First-principles data

With LDA, we obtain for Mg2TiGeO6 [R3] (-2% biaxial strain in the (0001) plane) a strain-induced change in total energy of 11.35 meV/atom and an average in-plane normal stress (+ tensile, − compressive) of -9.179 GPa.
Calculations on Ga4Se3S [P3m1] with optB86b-vdW yield an orientationally averaged effective hole mass (harmonic average) of 0.242 m0.
Calculations on Mn$_{3}$Ni$_{3}$P$_{2}$Sb [P-6] (on the lattice of Mn3Ni3AsP2) with r2SCAN yield a magnetization M of 0.99 μB/atom.
Calculations on iridium cadmium nitride (Ir$_{3}$CdN) [Pm-3m] with MS2 (remark: doubtful: it includes the strain energy of another functional's geometry) yield a formation enthalpy of 0.67 eV/atom.
With rev-vdW-DF2, we obtain for COPbSn [P3m1] a mass per unit volume of 7.639 g cm⁻³, a mean nearest-neighbor separation of 2.221 Å, an a-axis lattice constant of 3.663 Å, a lattice constant c of 6.620 Å and an average distance from the O site to its 4 nearest neighbors of 2.328 Å.
With PBE, we obtain for indium gallium oxide (InGaO$_{3}$) [R32] (-0.75% biaxial strain in the (0001) plane) a volume per atom of 11.5 Å³/atom. In the lab, unstrained InGaO3 (P63/mmc) shows a volume of 11.42 Å³/atom (diffraction).
Calculations on yttrium sulfide (YS) [Fm-3m] (on the lattice of ScS) with PBEsol yield a mean nearest-neighbor separation of 2.573 Å and an average distance from the Y site to its 6 nearest neighbors of 2.573 Å.
With PET-OMat-S (machine-learned potential), we obtain for palladium nickel silicide (PdNiSi) [P6$_{3}$/mmc] a lowest zone-center optical phonon frequency (negative if imaginary) of -103.4 cm^-1.
Calculations on sodium zinc arsenide (NaZnAs) [P4/nmm] with PET-OMat-S (machine-learned potential) yield a Hill-averaged shear modulus G$_{H}$ of 20.11 GPa, a VRH-averaged elastic modulus E of 50.46 GPa, an elastic stiffness constant C$_{11}$ of 70.84 GPa, an elastic stiffness constant C$_{12}$ of 14.96 GPa, an elastic stiffness constant C$_{13}$ of 19.20 GPa and an elastic stiffness constant C$_{33}$ of 60.36 GPa.
With PBEsol, we obtain for the Mg-Mn-Sn compound MgMn$_{6}$Sn$_{6}$ [P6/mmm] (spins ferromagnetic) a magnetization M of 1.09 μB/atom.
Calculations on magnesium mercury zinc telluride (MgHgZnTe$_{3}$) [P3m1] with PBEsol yield a mass per unit volume of 7.337 g cm⁻³, a mean nearest-neighbor separation of 2.906 Å, an a-axis lattice constant of 4.133 Å, a lattice constant c of 10.30 Å and an average distance from the Te site to its 6 nearest neighbors of 2.941 Å.
Calculations on titanium tantalum carbide (TiTaC$_{2}$) [P4/mmm] (on the lattice of VTaC2) with r2SCAN+rVV10 yield a density of electronic states g(E) within roughly 0.2 eV on either side of the Fermi level of 0.266 states/eV per atom and an average band velocity magnitude at E$_{F}$ of 7.464 10⁵ m/s.